We ran r²SCAN+rVV10 on triclinic MgAl2Te2Se2 (P1) and found that its elastic stiffness C11 is 50.1 GPa, its elastic stiffness C12 is 22.7 GPa, its elastic stiffness C13 is 31.4 GPa, its elastic stiffness C22 is 50.6 GPa, its elastic stiffness C23 is 30.5 GPa and its elastic stiffness C33 is 51.1 GPa.
We ran DFT (r2SCAN) on CuZn2WO6 (P1) and found that its volume is 11 Å^3/atom.
We ran r²SCAN + spin-orbit coupling on Ca2Mg(CO3)3 (P31c) and found that its SOC-induced valence-band spin splitting is 0.00 meV and its conduction band spin-splitting energy is 0.00 meV.
We ran DFT (r2SCAN) on tetragonal SrPdPtSi2 (I-4m2) and found that its bandgap calculated with spin–orbit coupling (SOC) is 0.00 eV.
When Cu4InAl (F-43m) is calculated with DFT (r2SCAN), the σ_abs/V for a small spherical nanoparticle in water at λ = 400–700 nm is 12 μm²/μm³ and the σ_abs/V for a small spherical nanoparticle in water at λ = 700–1350 nm is 3.2 μm²/μm³.
When tetragonal LiZr3In4 (P4/mmm) is calculated with DFT (r2SCAN), the DOS at the Fermi level is 0.49 per eV per atom.
When Ca4PrO(BO3)3 (Cm) is calculated with DFT (r2SCAN), the B–O nearest-neighbor distance is 1.37 Å, the Ca–O nearest-neighbor distance is 2.29 Å and the Pr–O nearest-neighbor distance is 2.31 Å.
We ran DFT (r2SCAN) on orthorhombic Cu2GeSe3 (copper germanium selenide) (Cmc21) and found that its energy above hull (E_hull) is 23 meV atom⁻¹, its E_coh per atom is 3.49 eV per atom and its calculated density is 5.60 g cm⁻³. Experiment gives Cu2GeSe3 (tetragonal) a density of 5.57 g/cm³ (experimental, not X-ray).
We ran DFT (r2SCAN) on triclinic Zn3In2O6 (P1) and found that its energy above hull (E_hull) is 42 meV atom⁻¹, its E_coh per atom is 4.08 eV per atom and its calculated density is 6.26 g cm⁻³.
When Nb2Fe3Sn (P63/mmc) is calculated with DFT (r2SCAN), the zz component of the Sn electric-field-gradient tensor in its principal axis system is -2.25 ×10²¹ V/m² and the asymmetry parameter η of the Sn EFG tensor is 0.00.
We ran DFT (r2SCAN) on cubic Th2C3 (dithorium tricarbide) (I-43d) and found that its 450 nm reflectance is 55 %, its 550 nm reflectance is 48 %, its 633 nm reflectance is 44 % and its 650 nm reflectance is 45 %.
We ran r²SCAN+U on Co3(AsO4)2 (I-4) and found that its total magnetic moment per atom is 0.1 μB/atom.
When tetragonal Ti2NiRh (P4/mmm) is calculated with DFT (r2SCAN), the elastic stiffness C11 is 233 GPa, the elastic stiffness C12 is 132 GPa, the elastic stiffness C13 is 177 GPa, the elastic stiffness C33 is 232 GPa, the elastic stiffness C44 is 52.3 GPa and the elastic stiffness C66 is 57.6 GPa.
When rhombohedral Cu2FeZr3S8 (R-3m) is calculated with r²SCAN + spin-orbit coupling, the m_L(Fe) with spins along the c direction is 0.017 μ_B and the orbital magnetic moment of iron with spins along the a axis is 0.053 μ_B.
We ran r²SCAN+rVV10 on monoclinic Rb2SrGeCl6 (P21/c) and found that its electron band mass is 1.10 m0.
When hexagonal YRu3Si2 (P6/mmm) is calculated with DFT (r2SCAN), the μ_0M is 0.12 T and the spin polarization at the Fermi level is -22 %.
When Pd2CuAg6 (C2/m) is calculated with DFT (r2SCAN), the G is 34.7 GPa, the modulus of elasticity is 95.3 GPa, the ν is 0.37, the calculated density is 10.6 g cm⁻³, the bulk modulus is 123 GPa and the elastic anisotropy index Aᵁ is 1.6.
When tetragonal Sc2CoGaSe (P4/nmm) is calculated with DFT (r2SCAN), the mean net atomic charge of Sc from Bader analysis is 1.55 e, the mean net atomic charge of Co from Bader analysis is -0.64 e, the mean net atomic charge of Ga from Bader analysis is -0.92 e and the mean net atomic charge of Se from Bader analysis is -1.54 e.
When orthorhombic FeHfF6 (Immm) is calculated with r²SCAN+U, the splitting between the top valence band and the next same-spin band is 2.19 eV.
We ran DFT (r2SCAN) on La2CoGa2 (P-1) and found that its n(Ga 4s) per atom summed over filled states is 1.2, its occupied Ga 4s band center relative to the Fermi level is -6.21 eV, its n(Ga 4p) per atom summed over filled states is 2.1 and its occupied Ga 4p band center relative to the Fermi level is -1.92 eV.
When monoclinic K2VH2F8 (P21/c) is calculated with r²SCAN+U shifted to the HSE06 gap, the long-wavelength refractive index is 1.45, the high-frequency dielectric constant is 2.10, the n at 589 nm is 1.46, the zero-frequency electronic birefringence Δn(0) is 0.046, the optical birefringence at 589 nm is 0.050 and the V-number is 54.
When tetragonal Sc4AgZn5 (P4/mmm) is calculated with DFT (r2SCAN), the volume is 18 Å^3/atom.
When monoclinic Mg2Pd2Ga (C2/c) is calculated with DFT (r2SCAN), the volume is 17 Å^3/atom.
We ran r²SCAN+U on rhombohedral TiSb3(PO4)6 (R3) and found that its incompressibility is 55 GPa.
We ran r²SCAN+rVV10 on monoclinic Tb5C2Br9 (P21/c) and found that its electron effective mass m_n* (density of states) is 6.9 m0, its CB effective density of states at 300 K is 4.5e+20 cm⁻³, its energy separation between the two lowest conduction bands is 0.00 eV, its m_h* is 13 m0, its hole DOS effective mass is 6.6 m0 and its effective density of states for holes at T = 300 K is 4.3e+20 cm⁻³.
We ran DFT (r2SCAN) on tetragonal Sm2Ti2O5S2 (I4/mmm) and found that its n(S 3p) per atom summed over filled states is 4.7 and its band center ε_3p − E_VBM of occupied S states is -1.69 eV.
We ran r²SCAN+rVV10 on rhombohedral Rb3K3CaBr8 (R-3m) and found that its mean net atomic charge of Rb from Bader analysis is 0.84 e, its mean net atomic charge of K from Bader analysis is 0.84 e, its mean net atomic charge of Ca from Bader analysis is 1.57 e and its mean net atomic charge of Br from Bader analysis is -0.83 e.
We ran DFT (r2SCAN) on rhombohedral Ti3Co4Cu (R-3m) (remark: metallic, and in good metals electrons carry most of the heat) and found that its bulk-to-shear modulus ratio is 2.08, its longitudinal acoustic velocity is 6.10 km/s, its speed of sound (transverse waves) is 3.30 km/s, its mean sound velocity v_m is 3.69 km/s, its Debye temperature is 473 K and its lower limit of lattice thermal conductivity is 1.3 W/(m·K).
When monoclinic MgRhF6 (C2/m) is calculated with r²SCAN+rVV10, the electron band mass is 21.00 m0.
We ran DFT (r2SCAN) on rhombohedral BaCa2MgZn4 (R-3m) and found that its zz component of the Ba electric-field-gradient tensor in its principal axis system is -7.08 ×10²¹ V/m², its asymmetry parameter η of the Ba EFG tensor is 0.00, its size of the Ba NMR quadrupolar coupling C_Q is 40.4 MHz, its Ba NQR frequency ν_NQR (highest line) is 20.2 MHz, its zz component of the Ca electric-field-gradient tensor in its principal axis system is 2.52 ×10²¹ V/m² and its asymmetry parameter η of the Ca EFG tensor is 0.00.
When monoclinic Ca2AlGeAs (P21/m) is calculated with r²SCAN shifted to the HSE06 gap, the long-wavelength refractive index is 3.50, the high-frequency dielectric constant is 12.2, the n at 589 nm is 4.08, the zero-frequency electronic birefringence Δn(0) is 0.469, the optical birefringence at 589 nm is 0.617 and the photon energy at which the direct absorption coefficient reaches 1 μm⁻¹ is 0.88 eV.
When triclinic C2H8ClN5O (P-1) is calculated with r²SCAN+rVV10, the volume is 9 Å^3/atom. Experimentally, C2H8ClN5O (P-1) has a volume of 9.67 Å³/atom (120 K, diffraction).